DFT results

r2SCAN+D3(BJ) run on KH2I (Pmmn) (remark: without LO-TO splitting) finished: ω_max(Γ) = 4364 cm⁻¹
PBEsol run on Au2Al3 (P-3m1) (remark: without LO-TO splitting) finished: ω_max(Γ) = 271 cm⁻¹
PET-MAD-S 1.6 (machine-learned potential) run on Ti2Ga (Cmcm) (remark: without LO-TO splitting) finished: ω_max(Γ) = 262 cm⁻¹
PET-OMAD-S (machine-learned potential) run on RbLuSe2 (R-3m) (remark: without LO-TO splitting) finished: ω_max(Γ) = 166 cm⁻¹
PET-OMat-S (machine-learned potential) run on MgSiO3 (Ibam), strained +3.38% in shear between [001] and [010] (remark: without LO-TO splitting) finished: ω_max(Γ) = 1086 cm⁻¹; vs experiment: unstrained MgSiO3 (R-3): highest zone-centre phonon 802 cm⁻¹ (powder, 293 K, Raman spectroscopy)
r2SCAN run on ordered In0.75Al0.25P (P-4m2) (remark: without LO-TO splitting) finished: ω_max(Γ) = 414 cm⁻¹
HSE06 run on MgGa2GeN4 (I-42m), [001] axis strained by -1.5%, remaining dimensions unchanged (remark: without LO-TO splitting) finished: ω_max(Γ) = 758 cm⁻¹
r2SCAN+rVV10 run on BiGa3Te6 (R3m) (remark: without LO-TO splitting) finished: ω_max(Γ) = 182 cm⁻¹
PBEsol run on Ni6InSb (P-6m2) (remark: without LO-TO splitting) finished: ω_max(Γ) = 272 cm⁻¹
PBEsol run on orthorhombic perovskite LaGaO3, strained +1.2% in shear between [100] and [010] (remark: without LO-TO splitting) finished: ω_max(Γ) = 683 cm⁻¹
PBEsol run on B5NAs4 (Imm2) (remark: without LO-TO splitting) finished: ω_max(Γ) = 920 cm⁻¹
PBEsol run on NbO2 (Pa-3) (remark: without LO-TO splitting) finished: ω_max(Γ) = 550 cm⁻¹